Simulation summary

Calculations on Al3PAsSb (space group Imm2, No. 44) with GGA-PBEsol (remark: doubtful) yield a mean electron mass of 0.32 electron masses. Calculations on HfTa5N6 (space group P-6m2, No. 187) with PET-OMat-S (machine-learned potential) yield a volume of 10.9 Å³ per atom. Calculations on Cs3MnF6 (space group P-1, No. 2) with PBE+U yield a net moment of 0.40 μB per atom. Calculations on ordered HgS0.5Te0.5 (space group P3m1, No. 156) (biaxially strained by +1% in the (0001) plane) with Stillinger-Weber (force field) yield an energy relative to the unstrained cell of 1.341 meV/atom and a mean in-plane stress, positive in tension of 0.746 GPa. Calculations on TaSe2 (space group P63/mmc, No. 194) with PBE+D3(BJ) yield a resistivity times mean free path, ρλ (along c) of 88.72 10⁻¹⁶ Ω m². With PET-OMat-S (machine-learned potential), we obtain for In (space group P63/mmc, No. 194) a volume of 27.6 Å³ per atom. In the lab, In (I4/mmm) shows a volume of 25.49 Å³/atom (diffraction). Calculations on VHfTaC3 (space group P-3m1, No. 164) with rSCAN yield a density of states within about 0.4 eV of the Fermi level of 0.324 states/eV per atom. Calculations on ordered AlSb0.75As0.25 (space group P-43m, No. 215) with MACE-MPA-0 (machine-learned potential) yield an energy of formation of -0.22 eV per atom. With GFN1-xTB (tight binding), we obtain for ordered Sn0.25Si0.25Ge0.5 (space group R3m, No. 160) (biaxially strained by -0.8% in the (0001) plane) an energy relative to the unstrained cell of 1.334 meV/atom and a mean in-plane stress, positive in tension of -0.972 GPa. Calculations on CuAlCl4 (space group P2/m, No. 10) (under uniaxial strain of +2.4% in the [100] direction) with HSE (remark: doubtful: it includes the strain energy of another functional's geometry) yield an energy relative to the unstrained cell of -4.005 meV/atom. With DFT-LDA, we obtain for W2AlNi (space group Pmm2) (at 8 GPa) a density of states at the Fermi level of 0.958 states/eV per atom and a mean Fermi velocity of 2.655 10⁵ m/s. With GGA-PBEsol, we obtain for Ba2SnPbO6 (space group I4/m, No. 87) a hole mass (harmonic mean over directions) of 1.401 m_e. Calculations on ordered TlAlS0.5Se1.5 (space group P3m1, No. 156) (under uniaxial strain of -0.8% in the [1-100] direction) with PBE+D3(BJ) yield a mean electron mass of 0.10 electron masses. With GGA-PBE, we obtain for eta-carbide Nb4Ni2C a net moment of 0.00 μB per atom. Calculations on ordered Ba0.5Sr0.5TiO3 (space group Fm-3m, No. 225) with GGA-PBE yield a mean electron mass of 0.55 electron masses. With GGA-PBE, we obtain for NiCu2 (space group Fm-3m, No. 225) a lowest optical phonon at the zone centre (negative if imaginary) of 174.1 cm⁻¹. Calculations on ordered Hf0.5Ti0.5S0.5Se1.5 (space group P3m1, No. 156) with rev-vdW-DF2 yield a volume of 22.5 Å³ per atom. With SCAN, we obtain for a sheet of C (+4.8% uniaxial strain in its plane, at right angles to a shortest lattice vector, other dimensions held) an ionization potential of 4.44 eV. Calculations on CSi2O6 (space group C2) with GW (G₀W₀@PBEsol) yield a calculated band gap of 8.87 eV. Calculations on Al2GaP3 (space group Imm2, No. 44) with PET-MAD-S 1.6 (machine-learned potential) yield an energy of formation of -0.66 eV per atom. With PBE+D4, we obtain for AgCuAl2 (space group Pmm2, No. 25) (under uniaxial strain of +4.5% in the [001] direction) a calculated band gap of 0.00 eV. Calculations on ordered Ba0.5Ca0.5HfO3 (space group I-42m, No. 121) (at 1.5 GPa) with GGA-PBEsol yield a lattice constant a of 5.690 Å, a lattice constant c of 8.282 Å, a density of 7.809 g/cm³, a mean distance to the nearest neighbour of 2.174 Å, a shortest distance from Hf to its first shell of neighbours of 2.070 Å and a longest distance from Hf to its first shell of neighbours of 2.074 Å. With GGA-PBEsol, we obtain for BeZn3S4 (space group P3m1, No. 156) a volume of 18.0 Å³ per atom. Calculations on ScInBi2O6 (space group R3) (+4.5% shear strain between [0001] and [11-20]) with DFT-LDA yield a hole mass (harmonic mean over directions) of 3.296 m_e.